DFT results

| Crystal | Space group | Case | Theory | Result | expt. |
|---|---|---|---|---|---|
| AuGaSiSe4 | No. 82 | - | GGA-PBEsol | Debye temperature from elastic wave velocities 206.7 K | - |
| CdHgZn2S4 | I-4 | on the lattice of CdHgZn2Se4 | r²SCAN0 | calculated band gap 2.5 eV | - |
| ordered Ge0.25Si0.75 | No. 160 | +1.6% biaxial strain in (0001), no Poisson relaxation | PBE0 | calculated band gap 1.7 eV | - |
| beta-strontium carbodiimide | No. 166 | - | r²SCAN | volume per atom 17 Å³ per atom | volume = 17.12 Å³/atom (293 K, diffraction) |